When MoAg2 (R-3m) is calculated with r2SCAN meta-GGA, the product of resistivity and electron mean free path in the ab plane is 6.104 10⁻¹⁶ Ω m² and the ρ × λ parallel to the c axis is 10.09 10⁻¹⁶ Ω m².
When Pt3Co (Pm-3m) is calculated with HSE06 hybrid DFT, the volume is 14.6 Å³ per atom. In experiments on it, the volume is 14.06 Å³/atom (diffraction).
We ran N12 on Mn2RuC6As6 (P-31m) and found that its lowest zone-center optical phonon frequency (negative if imaginary) is 25.03 cm^-1.
When V6AlGe (Pm-3) is calculated with DFT-LDA, the density of states within about 0.2 eV of the Fermi energy is 1.802 states/eV per atom and the maximum spin magnetic moment on a single atom is 0.000 μ_B.
We ran HSE06 hybrid DFT on SbSO (I4/mmm) (+2% uniaxial strain along [110]) and found that its lowest zone-center optical phonon frequency (negative if imaginary) is -136.1 cm^-1.
When YInGaAlSb4 (Pm) is calculated with r2SCAN meta-GGA (remark: doubtful), the mean electronic dielectric constant ε∞ is 12.11 and the isotropically averaged refractive index n(λ → ∞) is 3.480.
We ran r²SCAN+SOC on HfTiTa2Ge2 (P4mm) and found that its volume is 17.6 Å³ per atom.
When BeLi2Br4 (I-42m) is calculated with DFT (PBEsol), the lowest zone-center optical phonon frequency (negative if imaginary) is 41.83 cm^-1, the mean electronic dielectric constant ε∞ is 2.953, the isotropically averaged refractive index n(λ → ∞) is 1.718 and the Δn (ne − no) is 0.010.
We ran DFT (PBEsol) on AlB2P2As (I-4m2) (remark: doubtful) and found that its CBM effective mass is 0.38 m_0.
We ran LDA+U on PbSnO3 (Pnma) and found that its calculated E_gap is 1.53 eV. Experiment gives PbSnO3 (Fd-3m) a band gap of 2.8 eV (powder, UV-vis diffuse reflectance).
We ran HSE06 hybrid DFT on Cu3Ti (Fm-3m) (remark: doubtful: it includes the strain energy of another functional's geometry) and found that its ΔEf is 0.02 eV atom⁻¹.
We ran TPSS on Ca2Rh3As (R-3m) (+0.5% biaxial strain in the (0001) plane) and found that its calculated E_gap is 0.00 eV.
We ran DFT (PBEsol) on ScInAl2O6 (P-3m1) and found that its elastic Debye temperature θD is 676.8 K.
We ran DFT (PBEsol) on CrSbF6 (R-3) (on the lattice of MoSbF6) and found that its magnetic moment per atom is 0.38 μB/atom.
We ran PET-MAD-S 1.6 (machine-learned potential) on Hf2MoPt (P4/mmm) and found that its bulk modulus B0 is 157 GPa.
When Ba3Au2Cu2As4 (P-3m1) is calculated with HSE06 hybrid DFT, the ΔEf is -0.73 eV atom⁻¹.
When SrAsH (P2_1/m) (-1.6% biaxial strain in the (010) plane) is calculated with TASK, the calculated Eg (direct) is 1.665 eV.
We ran GAM on wurtzite GaN (P6_3mc) (+3% biaxial strain in the (10-10) plane, other dimensions held) (remark: without LO-TO splitting) and found that its top zone-centre optical mode is 585 cm^-1. Experimentally, unstrained GaN (P63mc) has a highest zone-centre phonon of 692 cm⁻¹ (300 K, inelastic x-ray scattering).
We ran HSE06 hybrid DFT on BaSrBi2O2Se3 (Cm) and found that its average distance from Sr to its 3 nearest neighbors is 2.477 Å and its average distance from Ba to its 3 nearest neighbors is 2.613 Å.
When AgNiSb2 (P-3m1) is calculated with DFT (PBEsol), the bulk modulus B0 is 96 GPa.
We ran GFN1-xTB (tight binding) on Cu2HgBrCl2I (P1) and found that its CBM effective mass is 0.31 m_0.
When Sr3CaSe8 (P2) (+0.8% uniaxial strain along [001]) is calculated with DFT (PBEsol), the calculated E_gap is 0.35 eV.
When Cs2MgPbSeS3 (Cm) is calculated with HSE06 hybrid DFT, the average distance from Se to its 2 nearest neighbors is 2.643 Å and the average distance from S to its 2 nearest neighbors is 2.513 Å.
When Ca4NAsTe (Cmcm) is calculated with HSE06 hybrid DFT, the calculated Eg (direct) is 1.861 eV.